DFT results

Within PBEsol+D3, rutile ZnF2 [P42/mnm] is found to have a lowest zone-center optical phonon frequency (negative if imaginary) of 31.82 cm⁻¹.
Within PBE+D3(BJ), GaAl3As3Sb [Cm] is found to have a theoretical band gap of 0.9 eV.
HfTi2VO8 (hafnium titanium vanadium oxide) [P2] (+2% [010] uniaxial strain) was studied in DFT-LDA, where its maximum spin magnetic moment on a single atom equals 0.790 μ_B, its energy relative to the unstrained structure equals 2.233 meV/atom and its σ (uniaxial, tension positive) equals 3.201 GPa.
Within GGA-PBE, intermetallic La3Sn [Pm-3m] is found to have a C44 of 29.83 GPa, an orientationally averaged unscreened plasma frequency of 4.042 eV, a ρ × λ (directional average) of 11.73 10⁻¹⁶ Ω m², a Hill-averaged Poisson ratio of 0.268, a longitudinal wave velocity of the polycrystalline aggregate of 3.294 km s⁻¹ and an isotropic aggregate V_S of 1.854 km s⁻¹.
TiWSi4 (titanium tungsten silicide) [F222] was studied in GGA-PBE (remark: doubtful: it includes the strain energy of another functional's geometry), where its formation energy from the elements equals -0.4 eV atom⁻¹.
Within r²SCAN, a sheet of MoTe2 (-0.8% uniaxial strain in its plane, at right angles to a shortest lattice vector) is found to have an energy relative to the unstrained structure of 0.708 meV/atom and an in-plane uniaxial stress (+ tensile, − compressive) of -0.670 N/m.
Within GGA-PBE, cubic TiC is found to have a volume of 10 A^3/atom. As measured, it has a volume of 10.13 Å³/atom (diffraction).
Within EAM (force field), Zr [Fm-3m] is found to have a volume of 23 A^3/atom. As measured, Zr (Im-3m) has a volume of 23.72 Å³/atom (diffraction).
BiSbTe2 [P3m1] ((0001) biaxial strain, ε = -2.4%) was studied in MACE-MPA-0+D3(BJ) (machine-learned potential), where its volume equals 32 A^3/atom.
CeCo2GeSi [I4mm] was studied in SCAN, where its average DOS within approximately ±0.2 eV of the Fermi level equals 0.923 states/eV per atom, its electron spin polarization in an energy window around E_F equals 21.69 % and its maximum spin magnetic moment on a single atom equals 0.739 μ_B.
Al3P2Sb [P3m1] was studied in r²SCAN, where its formation energy from the elements equals -0.5 eV atom⁻¹.
Within r²SCAN, Ba2ZrFeO6 [Fm-3m] is found to have a net spin moment of 0.4 μ_B/atom.